Calculated properties

Q: What does DFT-PBEsol give for BN (space group F-43m) (at 4 GPa)?
A: The G_VRH is 395.3 GPa, the Hill-averaged Young's modulus is 892.1 GPa, the C11 is 810.7 GPa, the C12 is 194.9 GPa and the C44 is 467.2 GPa.
In the lab, BN (F-43m) at ambient pressure shows a C12 of 190 GPa. In the lab, BN (cubic (c-BN), F-43m) at ambient pressure shows a C11 of 820 GPa. In the lab, BN (cubic, F-43m) at ambient pressure shows a C44 of 480 GPa. In the lab, BN (zincblende, F-43m) at ambient pressure shows a shear modulus of 410 GPa (ceramic, resonance ultrasound spectroscopy with micromechanics correction) and a Young's modulus of 833 GPa.

Task: estimate the DFT-PBEsol result for Si2GeSn (space group P-4m2).
Answer: G_VRH 45.62 GPa, Hill-averaged Young's modulus 112.3 GPa, C11 136.4 GPa, C12 23.86 GPa, C13 47.50 GPa and C33 115.8 GPa

Q: What does PET-OMAD-S (machine-learned potential) give for SrSi2 (space group R-3m)?
A: The G_VRH is 39.42 GPa, the Hill-averaged Young's modulus is 95.70 GPa, the C11 is 109.2 GPa, the C12 is 35.31 GPa, the C13 is 23.00 GPa and the C33 is 120.5 GPa.

Q: What does DFT-PBEsol give for tetragonal ordered Mg0.5Hg0.5Se (space group P-4m2)?
A: The G_VRH is 14.44 GPa, the Hill-averaged Young's modulus is 39.44 GPa, the C11 is 75.71 GPa, the C12 is 31.80 GPa and the C13 is 43.05 GPa.

Q: What does DFT-PBEsol give for In2PAs (space group P-4m2)?
A: The G_VRH is 28.73 GPa, the Hill-averaged Young's modulus is 74.48 GPa, the C11 is 105.6 GPa, the C12 is 28.92 GPa, the C13 is 48.29 GPa and the C33 is 85.59 GPa.

Q: What does DFT-PBEsol give for tetragonal NaMgAs (space group P4/nmm)?
A: The G_VRH is 21.19 GPa, the Hill-averaged Young's modulus is 53.00 GPa, the C11 is 79.13 GPa, the C12 is 6.82 GPa and the C13 is 20.11 GPa.

Task: estimate the DFT (LDA) result for cubic ordered In0.25Ga0.75Sb (space group P-43m).
Answer: G_VRH 28.92 GPa, Hill-averaged Young's modulus 73.61 GPa, highest Gamma-point phonon wavenumber of the calculated cell 216.8 1/cm, mixing energy relative to GaSb and InSb in the F-43m structure 12.11 meV atom⁻¹, polycrystalline Poisson's ratio ν (Hill average) 0.272 and H_V (empirical estimate) 4.367 GPa

Q: What does PET-OMAD-S (machine-learned potential) give for trigonal InAl2P2N (space group P3m1)?
A: The G_VRH is 42.06 GPa, the Hill-averaged Young's modulus is 109.7 GPa, the C11 is 159.6 GPa, the C12 is 61.43 GPa, the C13 is 54.25 GPa and the C33 is 179.8 GPa.